DD-PBE0 run on B1 BaO, shear strain of +4.5% between the [001] and [110] directions (remark: doubtful: differences from other cells or methods may come from unequal k-meshes, smearings or other settings) finished: calculated smallest direct gap = 3.927 eV; vs experimental value: unstrained BaO (NaCl type, Fm-3m): smallest direct gap = 3.98 eV (single crystal, 2 K, direct gap at X point)
r2SCAN run on ScGaZnO4 (space group R3m), -0.75% (0001) biaxial strain finished: calculated smallest direct gap = 2.917 eV
HSE06 run on thortveitite-type Sc2Ge2O7, +1.5% (100) biaxial strain finished: calculated smallest direct gap = 6.268 eV
PBE0-1/3 run on AsPO2F6 (space group P-1), under 8 GPa pressure finished: calculated smallest direct gap = 9.317 eV
mTASK run on RaAuSeF (space group P4/nmm), -1% (110) biaxial strain finished: calculated smallest direct gap = 1.211 eV
TPSS run on half-Heusler YPdSb finished: calculated smallest direct gap = 1.021 eV
r²SCAN0 run on ZnScAlSe3Te (space group P1), same cell size and shape as ZnGaAlSe3Te finished: calculated smallest direct gap = 3.606 eV
LDA run on ordered Cs0.5K0.5MgSb0.25P0.75 (space group I4mm), same cell size and shape as Cs2K2Mg4SbAs3 finished: calculated smallest direct gap = 1.244 eV
r2SCAN run on NaTaN2 (space group R-3m) finished: calculated smallest direct gap = 2.191 eV
DD-PBE0 run on ordered Sc0.25In0.25Al0.5N (space group C2/m) finished: calculated smallest direct gap = 3.087 eV
DD-RSH-CAM run on Tl3TaTe4 (space group I-43m) finished: calculated smallest direct gap = 1.819 eV
PBE0-1/3 run on GaAl3Sb3As (space group Pmm2), -1.5% biaxial strain in the (100) plane finished: calculated smallest direct gap = 2.277 eV, ΔE vs. the undeformed cell = 5.238 meV atom⁻¹, average in-plane stress (σxx + σyy)/2 (tensile > 0) = -2.070 GPa
mBJ run on ScZnAlO4 (space group R3m), uniaxially strained by +2.4% along [0001] finished: calculated smallest direct gap = 4.726 eV
rVV10 run on HfSSe (space group P3m1), -2% biaxial strain in the (0001) plane (remark: doubtful: the gap is so narrow that the bands may be crossed or inverted) finished: calculated smallest direct gap = 0.889 eV
HSE06 run on K3NbS4 (space group I-43m) finished: calculated smallest direct gap = 3.145 eV
HISS+SOC run on Sr2ZnPbTe4 (space group P2/m) finished: calculated smallest direct gap = 1.468 eV
r2SCAN run on Ra2ScBiO6 (space group Fm-3m) finished: calculated smallest direct gap = 2.158 eV
rVV10 run on BP (space group P-6m2), uniaxially strained by -3% along [1-100] finished: calculated smallest direct gap = 0.790 eV; vs experimental value: BP (F-43m): smallest direct gap = 4.25 eV (film, photo- and electroreflectance)
PBEsol run on NiAs-type MgTe (space group P63/mmc), +1.5% biaxial strain in the (0001) plane finished: calculated smallest direct gap = 1.601 eV; vs experimental value: unstrained MgTe (F-43m): band gap = 3.67 eV (2 K)
HSE06 run on BaMg2P2 (space group I4/mmm) finished: calculated smallest direct gap = 1.962 eV
r2SCAN run on ordered Cd0.5Mg0.5S0.25Se0.75 (space group Amm2) finished: calculated smallest direct gap = 2.082 eV
HSE06 run on palmierite-type Ba3Nb2O8 (space group R-3m), -3% biaxial strain in the (10-10) plane finished: calculated smallest direct gap = 6.311 eV
GW (G0W0@HSE06) run on AgTlS (space group P3m1), same cell size and shape as KTlS finished: calculated smallest direct gap = 1.096 eV
OFR2 run on Sn2AlNbO6 (space group Pmm2) finished: calculated smallest direct gap = 1.298 eV
M06-SX run on CdB2PbO6 (space group R-3), -1.2% (10-10) biaxial strain finished: calculated smallest direct gap = 3.982 eV
HSE06 run on Mg2C3 (space group Pnnm) finished: calculated smallest direct gap = 3.523 eV
HSE06 run on LuScGe2O7 (space group C2) finished: calculated smallest direct gap = 5.939 eV
DD-RSH-CAM+SOC run on Lu2C3N6 (space group C2/m) finished: calculated smallest direct gap = 4.864 eV
HSE06 run on BaZrN2 (space group P4/nmm), at 16 GPa finished: calculated smallest direct gap = 1.882 eV; vs experimental value: BaZrN2 (P4/nmm) at ambient pressure: smallest direct gap = 1.99 eV (298 K, diffuse reflectance)
LDA run on Si3Ge2Sn (space group Imm2) finished: calculated smallest direct gap = 0.329 eV
PBEsol+D3(BJ) run on ordered MgBe2S1.5Se1.5 (space group P3m1) finished: calculated smallest direct gap = 3.323 eV
r²SCAN+D3(BJ)+SOC run on ordered In0.5Al0.5P0.25As0.75 (space group Cm) finished: calculated smallest direct gap = 1.411 eV